We ran GGA-PBE on Cs2BrI (P4/mmm) (-1% biaxial strain in the (001) plane) and found that its strain normal to the (001) plane is 0.402 %.

We ran rVV10 on Ge2SSe (Pmn21) and found that its hole mass (harmonic mean over directions) is 0.393 m_e, its shear modulus (Hill average) is 17.08 GPa, its Young's modulus (Hill average) is 42.91 GPa and its Poisson's ratio (Hill average) is 0.257.

We ran MACE-MPA-0 (machine-learned potential) on Zn3O4 (Fd-3m) ((111) in-plane biaxial strain of -1.2%) and found that its energy relative to the unstrained cell is 2.056 meV/atom and its mean in-plane stress, positive in tension is -2.504 GPa.

We ran PBE0@PBE on W3MoSe7Te (P3m1) (+1% uniaxial strain along [1-100]) and found that its theoretical band gap is 1.83 eV.

When B2 RuAl (using the RuSi cell parameters) is calculated with GGA-PBE, the mean distance to the nearest neighbour is 2.543 Å and the mean distance from the Al site to its 8 nearest neighbours is 2.543 Å.

We ran HSE06@PBE on a two-dimensional structure of In2SeS (uniaxial ε = +2.4% along the shortest lattice translation) and found that its theoretical smallest direct gap is 2.180 eV.

When orthorhombic BaCl2 ((100) in-plane biaxial strain of +1.5%) is calculated with PET-OMat-S (machine-learned potential), the volume is 31.3 Å³ per atom. In experiments on unstrained BaCl2 (Pnma), the volume is 29.24 Å³/atom (diffraction).

We ran r2SCAN+rVV10 on CoNi3O4 (Cmmm) (remark: doubtful: the run may have ended in a false, metastable or unconverged electronic or spin state) and found that its density of states within about 0.2 eV of the Fermi level is 0.384 states/eV per atom and its spin polarisation near the Fermi level is -99.76 %.

When Mo2RhNiAl4 (R-3m) (at 8 gigapascals) is calculated with GGA-PBE, the density of states within about 0.2 eV of the Fermi level is 1.060 states/eV per atom.

When CdMg3F8 (C2/m) is calculated with GGA-PBEsol, the static dielectric constant is 6.3.

We ran B3LYP on AlTlS2 (P6_3/mmc) (using the ScTlS2 cell parameters) and found that its theoretical band gap is 1.27 eV.

When SrCrOF4 (Fdd2) is calculated with r²SCAN, the net magnetic moment is 0.29 μB per atom.

When Bi2VO5 (Cmc2_1) is calculated with PBE+U, the formation energy is -1.96 eV per atom.

We ran r²SCAN on Pd6GeSi2 (P-6) (+2% [0001] uniaxial strain) and found that its volume is 14.5 Å³ per atom.

We ran GGA-PBEsol on GaAlB3N5 (R3m) (-0.75% biaxial strain in the (11-20) plane) and found that its lattice constant c is 34.31 Å, its density is 4.271 g/cm³, its mean distance to the nearest neighbour is 1.615 Å, its shortest distance from Ga to its first shell of neighbours is 1.823 Å, its longest distance from Ga to its first shell of neighbours is 1.880 Å and its strain normal to the (11-20) plane is 0.421 %.

When wurtzite BP ((0001) in-plane biaxial strain of +1%) is calculated with PET-OMat-S (machine-learned potential), the energy relative to the unstrained cell is 3.192 meV/atom and the mean in-plane stress, positive in tension is 4.284 GPa.

When CdHgZnSe3 (Imm2) is calculated with r²SCAN, the theoretical band gap is 0.57 eV.

When In3AlN4 (Pm) (+3% biaxial strain in the (001) plane, other dimensions held) is calculated with r²SCAN, the mean electron effective mass is 0.08 electron masses.

We ran GGA-PBEsol on a two-dimensional structure of NbWTe4 and found that its work function is 4.96 eV.

When KAlSn2O6 (P4/mmm) is calculated with GGA-PBEsol, the formation energy is -1.43 eV per atom.

We ran r²SCAN on BaCO3 (R3m) and found that its theoretical band gap is 5.14 eV.

When stishovite (SiO2) is calculated with GGA-PBE, the formation energy is -2.60 eV per atom. In experiments on it, the formation enthalpy is -874.4 kJ/mol (stishovite, 298 K).

When SnO (Pmn2_1) is calculated with rVV10, the lowest optical phonon at the zone centre (negative if imaginary) is 94.39 cm⁻¹.

When PbSiGe2 (P1) (P1 order with 58% unlike pairs) is calculated with GGA-PBE, the density of states within about 0.4 eV of the Fermi level is 0.150 states/eV per atom and the energy relative to the Cm order is 20.23 meV/atom.

When Cu2ZnO4 (I4_1/a) ((110) in-plane biaxial strain of +1%) is calculated with GGA-PBEsol, the volume is 10.2 Å³ per atom.

We ran rigid-ion Morse (force field) on θ-Al2O3 (+3% (001) biaxial strain, out-of-plane dimension fixed) and found that its energy relative to the unstrained cell is 22.83 meV/atom and its mean in-plane stress, positive in tension is 13.00 GPa.

We ran SevenNet-0 (machine-learned potential) on wurtzite AlP (P6_3mc) and found that its volume is 20.8 Å³ per atom.

When AgGaSeTe (P3m1) (uniaxial ε_[0001] = -2.4%, ε_⊥ = 0) is calculated with GGA-PBE, the density of states within about 0.2 eV of the Fermi level is 0.348 states/eV per atom and the mean Fermi velocity is 6.454 10⁵ m/s.

When CdZnS2 (R3m) is calculated with GGA-PBEsol, the volume is 21.9 Å³ per atom.

When ScGaSi2O7 (C2) is calculated with PET-OMAD-S (machine-learned potential), the volume is 10.9 Å³ per atom.

When a two-dimensional structure of NiF2 is calculated with TPSS, the electron affinity is 5.38 eV.

We ran GGA-PBEsol on TiSi2O6 (C2) (+1% [010] uniaxial strain) and found that its volume is 14.9 Å³ per atom.